First-principles data

| Formula | Space group | System | Theory | Calculated band gap [eV] | measured |
|---|---|---|---|---|---|
| AlInPAs | R3m | (0001)-plane biaxial strain: +1% | HSE06@PBE | 1.51 | - |
| yttrium monoaluminate (YAlO₃) | Pm3̄m | fixed LaAlO₃ cell | HSE06 hybrid DFT | 4.25 | - |
| wurtzite SnC | P63mc | - | PBE0@PBE | 2.15 | - |
| Pt₃TaS₆Se₂ | P2/m | - | LDA (VWN) | 0.00 | - |
| SnGeO₂ | P4/nmm | +3% equibiaxial strain in (001), other strain components zero | rev-vdW-DF2 | 1.29 | - |
| magnesium telluride (MgTe) | P6₃mc | under an applied pressure of 4.5 GPa | GGA-PBEsol | 2.70 | MgTe (phase not stated) at ambient pressure: band gap 3.5 eV (approximate value) |
| ZrGa2-type Al₂Ti | - | +3.6% [010]/[100] shear strain | r2SCAN meta-GGA | 0.00 | - |
| bismuth orthovanadate (BiVO₄) | P4/nbm | - | GGA-PBEsol | 1.33 | - |
| MnFePt6 | P4/mmm | - | PW91 | 0.00 | - |
| AlCu₂Ni | Cmmm | (010)-plane biaxial strain: -1.5% | rev-vdW-DF2 | 0.00 | - |
| InSbSe2Te | R3m | - | HSE06@PBE | 0.49 | - |
| CuCd2GaS4 | I-42m | -3.6% biaxial strain in the (100) plane, other dimensions held | GGA-PBE | 0.79 | - |
| ZrHfPb₂O₆ | I4/m | - | GGA-PBEsol | 2.07 | - |
| NbSiC2 | P63mc | at 6 GPa | r2SCAN meta-GGA | 0.00 | - |
| Al2O3 | R-3 | +1.5% shear strain between [1-100] and [0001] | GGA-PBEsol | 5.69 | unstrained Al2O3 (R-3c): band gap 8.8 eV |
| 1T-hafnium(IV) sulfide | P3̄m1 | - | LDA (VWN) | 0.69 | band gap 1.9 eV |
| Ca6SnPbO2 | Fm-3m | - | PBE0 | 1.02 | - |
| Ga₂Ag₂SeS₃ | Cm | ordered, space group P1, 67% unlike pairs | HSE06@PBE | 1.41 | - |
| 24R-carborundum | R3m | - | rev-vdW-DF2 | 1.83 | band gap 2.73 eV (24R, indirect, exciton energy gap, free-exciton binding energy not added, low temperature, optical absorption and luminescence) |
| LiCo3C | Pm-3m | - | GGA-PBE | 0.00 | - |
| copper(II) metasilicate (CuSiO₃) | Pmn2₁ | under an applied pressure of 2 GPa | revTPSS | 0.00 | CuSiO3 (dehydrated dioptase, R-3) at ambient pressure: band gap 3.52 eV (powder, 300 K, UV-VIS reflectance) |
| ZnPb₂F₆ | Immm | - | HSE06@PBE | 5.30 | - |
| Sc3GaAl4N8 | R-3m | - | rev-vdW-DF2 | 1.32 | - |
| Mo₄SSe₆Te | Pm | uniaxial strain ∥ [010]: +4.5%, transverse dimensions constant | PBE+D3(BJ) | 0.58 | - |